Simulation summary

formula  symmetry  case  experiment  theory  remark  result
Nb₂O₈TaV  Cmm2  -  -  r2SCAN  -  formation energy -2.9 eV atom⁻¹
ordered Sn₀.₁₂₅Si₀.₈₇₅  Pm  -1% biaxial strain in the (001) plane  -  PBE  -  calculated Eg 0.2 eV
SSeW  R3m  +1.5% biaxial strain in the (0001) plane, other dimensions held  -  GFN1-xTB (tight binding)  -  minimum optical phonon frequency ω_min at the Γ point (imaginary modes negative) 210.5 cm-1
CaC2-II  C2/c  -  -  HSE06@PBE  -  calculated Eg^dir 4.056 eV
MoNbP₃Ta  P3m1  +1% biaxial strain in the (0001) plane  -  PET-MAD-S 1.6 (machine-learned potential)  -  E_strain 2.724 meV atom⁻¹; average in-plane normal stress (+ tensile, − compressive) 2.814 GPa
Ni₇RuSi₄  P-3m1  -  -  PET-OMat-S (machine-learned potential)  -  C44 56.46 GPa; isotropic Poisson ratio (VRH) 0.362; longitudinal sound speed in the polycrystalline material 6.217 km/s; isotropic aggregate VS 2.891 km/s; ΘD (elastic) 432.9 K
SrCaCu2O4  P4/mmm  -  -  PBE  -  mean atomic volume 13 Å3/atom
moissanite-6H (CSi)  -  started as P63mc (form 1)  CSi (3C, F-43m): smallest direct gap 6.0 eV (298 K)  GW (G0W0 from PBE)  -  calculated Eg^dir 4.059 eV
CdIn₂Li₄Pd  R3m  -  -  PET-OMAD-S (machine-learned potential)  -  arithmetic mean of the Voigt and Reuss shear moduli 19.95 GPa; E_Hill 53.03 GPa; C11 94.58 GPa; C12 36.85 GPa; C13 24.96 GPa; C33 102.9 GPa
BiIn3O6  R3  -  -  PBEsol  -  hole conductivity effective mass (directional harmonic mean) 2.315 m_e; arithmetic mean of the Voigt and Reuss shear moduli 52.53 GPa; E_Hill 140.7 GPa; C11 248.5 GPa; C12 141.3 GPa
GaO₃Sc  Pnma  -1.5% uniaxial strain along [001]  -  PBE  -  distance from Ga to its farthest first-shell neighbor 2.079 Å; average lateral strain 0.523 %
PbS₂Ta  P6₃/mmc  -2.4% biaxial strain in the (0001) plane  -  PBE  -  N(E) within ~0.2 eV of EF 0.347 states/eV per atom; average in-plane normal stress (+ tensile, − compressive) -5.101 GPa
Br₆Cs₂GePb  P4/mmm  -  -  PBE  -  mean atomic volume 40 Å3/atom
cubic CaO₃Zr  Pm-3m  -  -  LDA  -  calculated Eg^dir 3.535 eV
wurtzite CdO  -  +3% biaxial strain in the (11-20) plane, other dimensions held  unstrained CdO (rocksalt, Fm-3m): highest zone-centre phonon 262 cm⁻¹ (infrared measurements)  PBEsol  without LO-TO splitting  highest Γ-point phonon frequency 409 cm-1
ORbTl  P4/nmm  -  -  PBE0@PBE  -  calculated Eg 1.9 eV
Li₂MnO₈V₃  R3m  -1% uniaxial strain along [0001]  -  PBE  -  cell length a 5.808 Å; unit cell dimension c 14.66 Å; density 4.066 g cm⁻³; average nearest-neighbor distance 1.944 Å; minimum distance from V to its nearest neighbors 1.895 Å; distance from V to its farthest first-shell neighbor 2.066 Å
CGeSn₂  P-4m2  -  -  PBE  -  bulk modulus B0 65 GPa
CGe₃Si₃Sn  Cm  +2% uniaxial strain along [100]  -  GFN1-xTB (tight binding)  doubtful: so small a gap may close between the k-points  calculated Eg 0.0 eV
hexagonal WSi2  P6222  -1% biaxial strain in the (11-20) plane  -  PET-MAD-S 1.6 (machine-learned potential)  -  minimum optical phonon frequency ω_min at the Γ point (imaginary modes negative) 153.4 cm-1
ordered Ga₀.₅Al₀.₅Sb  R3m  -  -  PBEsol  -  minimum optical phonon frequency ω_min at the Γ point (imaginary modes negative) 43.96 cm-1
Mo₂NbW₂  Cm  +2.4% biaxial strain in the (001) plane  -  PET-MAD-S 1.6 (machine-learned potential)  -  E_strain 19.74 meV atom⁻¹; average in-plane normal stress (+ tensile, − compressive) 8.101 GPa
NbSi₆Ti₂  C222  +1.5% uniaxial strain along [010]  -  PET-OMAD-S (machine-learned potential)  -  E_strain 2.441 meV atom⁻¹; uniaxial normal stress (compression negative) 3.679 GPa
CuNi₃Zn₄  I4/mmm  +0.8% biaxial strain in the (001) plane  -  PET-OMat-S (machine-learned potential)  -  E_strain 0.488 meV atom⁻¹; average in-plane normal stress (+ tensile, − compressive) 0.827 GPa